## ordered Hf0.5Ti0.5SnC2 (space group P3m1, #156), ε_biax = -3% in the (11-20) plane, all other strains zero
TASK results
calculated band gap: 1.65 eV

## rock-salt CdS (space group Fm-3m), +3% uniaxial strain along [001]
mBEEF results
atomic volume: 20.9 A^3/atom
lab value: unstrained CdS (F-43m): volume 24.81 Å³/atom (diffraction)

## PtNi2 (space group Cmcm, #63)
r²SCAN+rVV10 results
D(E) averaged from about 0.2 eV below to about 0.2 eV above EF: 1.100 states/eV per atom
spin polarization near the Fermi level: -76.63 %
maximum local spin moment: 0.881 μB

## Hf3ScN (space group Cmcm, #63)
PET-OMAD-S (machine-learned potential) results
atomic volume: 17.9 A^3/atom